First-principles data

Q: What does HSE06 give for GaSc5N6 (P-6m2) (-1.5% uniaxial strain along [0001])?
A: The computed bandgap is 2.10 eV.

Q: What does HSE06 give for a 2D slab of InScSTe2 (in-plane strain: +1%, biaxial)?
A: The computed bandgap is 0.93 eV.

Task: estimate the GW (G₀W₀@PBEsol) result for ScTaO4 (Cmmm) (on the lattice of AlTaO4).
Answer: computed bandgap 4.30 eV

Q: What does LAK give for rhombohedral TiHfSiN (R3m)?
A: The computed bandgap is 0.00 eV.

Task: estimate the HSE06 result for orthorhombic ordered In0.5Al0.5P0.5Sb0.5 (Pmm2) ((001)-plane biaxial strain: +2%, cell clamped out of plane).
Answer: computed bandgap 0.62 eV

Q: What does HSE06@PBE give for rhombohedral Cd2HfGeO6 (R3) (at a pressure of 4 GPa)?
A: The computed bandgap is 3.89 eV.

Q: What does HSE03 give for tetragonal InGa2P3 (I-4m2) (fixed InGa2As3 cell)?
A: The computed bandgap is 1.13 eV.

Q: What does GW (G₀W₀@PBE) give for trigonal InAl2Sb3 (P3m1)?
A: The computed bandgap is 1.07 eV.

Task: estimate the HSEsol result for monoclinic CsCrP2Se7 (C2) (at a pressure of 1 GPa).
Answer: computed bandgap 1.98 eV

Q: What does WC give for TiHf2TaSi4 (Pmmm)?
A: The computed bandgap is 0.00 eV.

Task: estimate the rev-vdW-DF2 result for hexagonal In2PI (P-6m2) (at a pressure of 2 GPa).
Answer: computed bandgap 0.22 eV

Q: What does r2SCAN+D4 give for monoclinic Na3Li3CdBr8 (C2/m)?
A: The computed bandgap is 4.01 eV.

Q: What does PBE give for orthorhombic TaP2VO10 (Amm2)?
A: The computed bandgap is 1.89 eV.

Q: What does rSCAN give for tetragonal ordered Sc0.5Al0.5N (P4/mmm)?
A: The computed bandgap is 1.18 eV.

Q: What does HSE06@PBE give for triclinic SnSiGeO6 (P1) ((001)-plane biaxial strain: -4.5%, cell clamped out of plane)?
A: The computed bandgap is 4.93 eV.

Q: What does PBEsol give for 1:2 ordered perovskite barium magnesium niobium oxide (uniaxially strained by -3.6% along [0001], zero transverse strain)?
A: The computed bandgap is 2.71 eV.

Q: What does HSE06 give for a sheet of MoTe2 (-2.4% biaxial strain in its plane)?
A: The computed bandgap is 1.60 eV.

Task: estimate the PBE+D3(BJ) result for orthorhombic ordered Cd0.5Mg0.5BrI (Pmm2).
Answer: computed bandgap 2.26 eV

Task: estimate the LDA result for rhombohedral graphite (carbon) (remark: doubtful: so small a gap may close between the k-points).
Answer: computed bandgap 0.02 eV
When C (phase not stated) is measured, the band gap is 5.47 eV (300 K).

Q: What does LDA give for monoclinic CoPtNi2Si4 (Pm) ((001)-plane biaxial strain: +2.4%, cell clamped out of plane)?
A: The computed bandgap is 0.00 eV.

Q: What does r2SCAN give for tetragonal ordered In0.125Ga0.625Al0.25N (I-4m2)?
A: The computed bandgap is 2.28 eV.

Q: What does HSE06 give for trigonal ordered TlGaS0.5Se1.5 (P3m1) (at a pressure of 1.5 GPa) (remark: doubtful: the step to a band edge, which was taken from another method's bands, may not hold here)?
A: The computed bandgap is 0.51 eV.

Q: What does HSE06@PBE give for monoclinic Li4GeCO6 (C2) (at a pressure of 8 GPa)?
A: The computed bandgap is 6.47 eV.

Task: estimate the GLLB-SC result for Zn3SeTe2 (Cmc21) (+4.5% biaxial strain in the (001) plane).
Answer: computed bandgap 1.37 eV

Q: What does HSE06@PBE give for monoclinic CdHg2Te3 (C2)?
A: The computed bandgap is 0.76 eV.

Q: What does PBE give for kesterite-type copper nickel tin selenide (+1.5% biaxial strain parallel to (110))?
A: The computed bandgap is 0.00 eV.
Experiment gives unstrained Cu2NiSnSe4 (I-4) a band gap of 1.1 eV (powder, diffuse reflectance).

Q: What does PBEsol give for tetragonal germanium(IV) selenide (GeSe2) (I-42d) (+3% uniaxial strain parallel to [001])?
A: The computed bandgap is 1.05 eV.
Experimentally, unstrained GeSe2 (amorphous, glass) has an optical gap of 2.24 eV (approximate).

Task: estimate the GW (G₀W₀@PBE) result for cubic lithium iodide.
Answer: computed bandgap 5.93 eV
In experiments on it, the band gap is 5.9 eV.

Task: estimate the HSE06@PBE result for LiAgTaNbO6 (C2).
Answer: computed bandgap 4.31 eV

Q: What does r2SCAN give for cubic yttrium sesquioxide (+1.2% biaxial strain parallel to (001))?
A: The computed bandgap is 4.59 eV.
When unstrained Y2O3 (bixbyite, Ia-3) is measured, the band gap is 5.5 eV.

Task: estimate the r2SCAN result for monoclinic Ti4TaW3C4 (Cm) ((001)-plane biaxial strain: +3%, cell clamped out of plane).
Answer: computed bandgap 0.00 eV

Q: What does PBE+D3(BJ) give for trigonal WReS2Se2 (P3m1)?
A: The computed bandgap is 0.00 eV.